Computed values

1. RbAlS2 (Ama2): r2SCAN volume per atom 31.7 Å³ per atom
2. CaSb (P63/mmc): PBEsol volume per atom 31.6 Å³ per atom
3. Ga2Al (P4/mmm): LDA volume per atom 17.3 Å³ per atom
4. Ga4AlPSb4 (Cm): PBEsol volume per atom 27.0 Å³ per atom
5. YNbO4 (P2/c): MACE-MPA-0 (machine-learned potential) volume per atom 12.7 Å³ per atom [experiment: YNbO4 (C2/c): volume 12.36 Å³/atom (diffraction)]
6. Y2Au2Zn2Hg (C2/m): PBEsol volume per atom 19.9 Å³ per atom
7. rutile-type ZrO2: PBEsol volume per atom 12.7 Å³ per atom [experiment: ZrO2 (P21/c): volume 11.88 Å³/atom (diffraction)]
8. Cs2GeBr5I (I4mm): PET-OMat-S (machine-learned potential) volume per atom 39.7 Å³ per atom
9. NaLiReI6 (P312): rVV10 (remark: not the ground state) volume per atom 34.9 Å³ per atom
10. KY2MnO5 (Immm): PBEsol volume per atom 13.2 Å³ per atom
11. Ag2CuIn4 (C2/m): PET-MAD-S 1.6 (machine-learned potential) volume per atom 21.1 Å³ per atom
12. Mg12Zn2AlGa (P4/mmm): PET-OMat-S (machine-learned potential) volume per atom 20.5 Å³ per atom
13. Ag4CoIr3Te8 (R-3m): MACE-MPA-0 (machine-learned potential) volume per atom 27.2 Å³ per atom
14. Sc3CoAl3Sn2 (P-62m): r2SCAN+rVV10 volume per atom 18.8 Å³ per atom
15. KAlTe2 (C2/c): PBEsol volume per atom 35.5 Å³ per atom
16. PdCuZnAl (P4mm): PBEsol volume per atom 13.3 Å³ per atom